DFT-LDA gives WReS₂Te₂ [#164] a N(E) within ~0.4 eV of E_F of 0.382 states/eV per atom. PET-MAD-S 1.6 (machine-learned potential) gives AuSn [#123] (remark: doubtful) a bulk modulus K of 79 GPa. Experiment gives unstrained SiS2 (Ibam) a volume of 24.65 Å³/atom (diffraction). rev-vdW-DF2 predicts that orthorhombic silicon disulfide [#72] (+2% uniaxial strain along [001]) (remark: doubtful: it relaxed to a cell whose proportions differ from the given one's by over 8%) has a volume per atom of 24.5 A^3/atom. MN15-L predicts that Hf2Sn [I4/mmm] (+3% biaxial strain in the (001) plane) has a ⟨v_F⟩ of 3.530 10⁵ m/s. vdW-DF gives YOI (yttrium oxyiodide) [#166] (+2.4% biaxial strain in the (0001) plane, other dimensions held) a calculated electronic band gap of 2.40 eV. DFT (PBEsol) gives YRhH₆ [#166] a bulk modulus K of 84 GPa. HSE06 hybrid DFT predicts that ScB₃N₄ [#215] has a ν_VRH of 0.367, a longitudinal wave speed c_L in a polycrystal of 10.46 km s⁻¹, an isotropic aggregate V_S of 4.795 km s⁻¹ and a θ_D^el of 813.2 K. HSE06 hybrid DFT predicts that NiAgGa4 [P4/mmm] (-3% uniaxial strain along [001]) has a calculated electronic band gap of 0.00 eV. PET-OMat-S (machine-learned potential) predicts that AuIn₂SnBi [#156] (+3% biaxial strain in the (0001) plane) has a ΔE vs. the undeformed cell of 5.322 meV atom⁻¹ and a mean in-plane stress (negative in compression) of 0.868 GPa. WC gives NiAs-type barium oxide [#194] (-0.8% biaxial strain in the (11-20) plane) a ΔE vs. the undeformed cell of 1.104 meV atom⁻¹ and a mean in-plane stress (negative in compression) of -1.083 GPa. HSE06 hybrid DFT predicts that Cu2CdGeSeS3 [Cm] (Cm order with 50% unlike pairs) has a relative energy vs. the Cm ordering with 67% heteroatomic pairs of 22.81 meV atom⁻¹. DFT (PBEsol) gives Ti₂Hf₂O₇ [#12] (remark: doubtful: it relaxed to a cell whose proportions differ from the given one's by over 8%) a volume per atom of 13.6 A^3/atom. r²SCAN-L gives HfAg₈ [#139] an E_form of 0.09 eV per atom. optB86b-vdW predicts that Fe₅Ir [#38] has a N(E) within ~0.2 eV of E_F of 1.262 states/eV per atom. r²SCAN+D3(BJ) gives CH₄As₂O [#113] (at 3 GPa) a harmonic mean of the directional hole effective masses of 1.282 mₑ. DFT (PBEsol) predicts that LaAuSe2 [Pnnm] (on the lattice of LaAuS2) has a calculated lowest direct band-gap energy E_dir of 1.201 eV.